First-principles data

When SnONH in No. 11 (temperature: 300) is calculated with Boltzmann equation in the hybrid HSE06+D3, the HSE06-BTE ⟨κ_l⟩ at room temperature is 38.27 W/(m·K), the lattice contribution to the thermal conductivity at room temperature, minimized over direction (Boltzmann equation, HSE06 hybrid functional) is 13.87 W/(m·K), the highest-to-lowest directional ratio of lattice thermal conductivity κ_l at room temperature obtained by solving the BTE with HSE06 is 3.80, the HSE06-BTE average phonon linewidth normalized by frequency at room temperature is 1.05 % and the coherence (tunnelling) conductivity normalised to total κ_L at room temperature (HSE06 + BTE) is 0.45 %.

When RbBaSnNbO6 in No. 216 (temperature: 300) is calculated with Boltzmann equation in the hybrid HSE06, the HSE06-BTE ⟨κ_l⟩ at room temperature is 8.50 W/(m·K), the lattice contribution to the thermal conductivity at room temperature, minimized over direction (Boltzmann equation, HSE06 hybrid functional) is 8.50 W/(m·K), the highest-to-lowest directional ratio of lattice thermal conductivity κ_l at room temperature obtained by solving the BTE with HSE06 is 1.00, the HSE06-BTE average phonon linewidth normalized by frequency at room temperature is 1.80 % and the coherence (tunnelling) conductivity normalised to total κ_L at room temperature (HSE06 + BTE) is 5.00 %.

When NiPtO3 in R3c (temperature: 300) is calculated with Boltzmann equation in the hybrid HSE06 (remark: without scattering by spins), the HSE06-BTE ⟨κ_l⟩ at room temperature is 45.35 W/(m·K), the lattice contribution to the thermal conductivity at room temperature, minimized over direction (Boltzmann equation, HSE06 hybrid functional) is 42.75 W/(m·K) and the highest-to-lowest directional ratio of lattice thermal conductivity κ_l at room temperature obtained by solving the BTE with HSE06 is 1.18.

When Lu2MoO6 in No. 15 (temperature: 300) is calculated with Boltzmann equation in the hybrid HSE06, the HSE06-BTE ⟨κ_l⟩ at room temperature is 2.40 W/(m·K), the lattice contribution to the thermal conductivity at room temperature, minimized over direction (Boltzmann equation, HSE06 hybrid functional) is 2.10 W/(m·K), the highest-to-lowest directional ratio of lattice thermal conductivity κ_l at room temperature obtained by solving the BTE with HSE06 is 1.36, the HSE06-BTE average phonon linewidth normalized by frequency at room temperature is 2.67 % and the coherence (tunnelling) conductivity normalised to total κ_L at room temperature (HSE06 + BTE) is 22.95 %.

When InSiAsO6 in P312 (temperature: 300) is calculated with Boltzmann equation in the hybrid HSE06, the HSE06-BTE ⟨κ_l⟩ at room temperature is 20.16 W/(m·K), the lattice contribution to the thermal conductivity at room temperature, minimized over direction (Boltzmann equation, HSE06 hybrid functional) is 16.16 W/(m·K), the highest-to-lowest directional ratio of lattice thermal conductivity κ_l at room temperature obtained by solving the BTE with HSE06 is 1.37, the HSE06-BTE average phonon linewidth normalized by frequency at room temperature is 0.73 % and the coherence (tunnelling) conductivity normalised to total κ_L at room temperature (HSE06 + BTE) is 1.00 %.

In the lab, BiVO4 (C2/c) shows a thermal conductivity of 1.74 W/(m K) (polycrystal, 96% dense, 295 K, laser flash diffusivity with DSC heat capacity). When BiVO4 in Pbcn (temperature: 300) is calculated with Boltzmann equation in the hybrid HSE06, the HSE06-BTE ⟨κ_l⟩ at room temperature is 1.20 W/(m·K), the lattice contribution to the thermal conductivity at room temperature, minimized over direction (Boltzmann equation, HSE06 hybrid functional) is 0.66 W/(m·K), the highest-to-lowest directional ratio of lattice thermal conductivity κ_l at room temperature obtained by solving the BTE with HSE06 is 2.38, the mean fractional phonon linewidth ⟨Γ/ω⟩ at room temperature from HSE06 is 7.1 % and the relative coherence contribution to the lattice thermal conductivity at room temperature (HSE06) is 47 %.

When vaterite-type yttrium borate in No. 15 (temperature: 300) is calculated with Boltzmann equation in the hybrid HSE06, the HSE06-BTE ⟨κ_l⟩ at room temperature is 6.51 W/(m·K), the smallest principal value of the lattice thermal conductivity tensor at room temperature (HSE06) is 5.60 W/(m·K), the highest-to-lowest directional ratio of lattice thermal conductivity κ_l at room temperature obtained by solving the BTE with HSE06 is 1.41, the HSE06-BTE average phonon linewidth normalized by frequency at room temperature is 1.80 % and the coherence (tunnelling) conductivity normalised to total κ_L at room temperature (HSE06 + BTE) is 8.00 %.

When CuPd3O4 in Pmna (temperature: 300) is calculated with Boltzmann equation in the hybrid HSE06 (remark: without scattering by spins), the HSE06-BTE ⟨κ_l⟩ at room temperature is 74.21 W/(m·K), the lattice contribution to the thermal conductivity at room temperature, minimized over direction (Boltzmann equation, HSE06 hybrid functional) is 67.41 W/(m·K) and the highest-to-lowest directional ratio of lattice thermal conductivity κ_l at room temperature obtained by solving the BTE with HSE06 is 1.15.